DFT results

Formula	Space group	experiment	Functional	Remark	Volume [Å³ per atom]
vacancy-ordered double perovskite Cs2TeBr6	Fm-3m	volume 35.85 Å³/atom (diffraction)	PBEsol	-	36
CaSr	P4/mmm	-	PBEsol+D3(BJ)	-	43
SnScGeSbS5	P3m1	-	rVV10	-	23
monoclinic Ga2S3	Cc	volume 21.34 Å³/atom (294 K, diffraction)	PBE	-	23
TaYBe2Si2	P-3m1	-	PET-OMat-S (machine-learned potential)	-	15
WLi4O4	I4/m	-	SevenNet-0+D3(BJ) (machine-learned potential)	doubtful: it relaxed to a cell whose proportions differ from the given one's by over 8%	10
CSi3	R3m	-	PBEsol	-	14
Pb2SSe	R-3m	-	PET-OMAD-S (machine-learned potential)	-	27
Cu2Cr6CN	Fm-3m	-	PBEsol	-	11
zinc blende cadmium oxide	-	CdO (Fm-3m): volume 12.95 Å³/atom (diffraction)	revPBE	-	17
GaFeF5	C2/m	-	SevenNet-0 (machine-learned potential)	-	13
In3PAsSb	Imm2	-	PBE	-	31
GeSnO4	Cmmm	-	MACE-MPA-0 (machine-learned potential)	-	11
MgSbSe3	R-3	-	PET-MAD-S 1.6+D3(BJ) (machine-learned potential)	-	26
SiGe	Ama2	-	PBE	-	22
SeS5	C2	-	LDA	-	21
ilmenite-type zinc metatitanate	R-3	-	rigid-ion Morse (force field)	-	10
SnGeSi2O8	C2	-	LDA	-	14
gamma-gallium selenide	R3m	GaSe (P63/mmc): volume 24.13 Å³/atom (diffraction)	PET-OMat-S+D3(BJ) (machine-learned potential)	-	24
TiCoSi	P-62m	-	MACE-MPA-0 (machine-learned potential)	-	13
Co3Pd	Pm-3m	-	SevenNet-0 (machine-learned potential)	-	12
Cu2ScPS2	I4/mmm	-	PET-OMat-S (machine-learned potential)	-	19
Zn3CdSe3Te	Pmm2	-	PBE	-	27
Al2Ti8C3N3	P3m1	-	PBE	-	12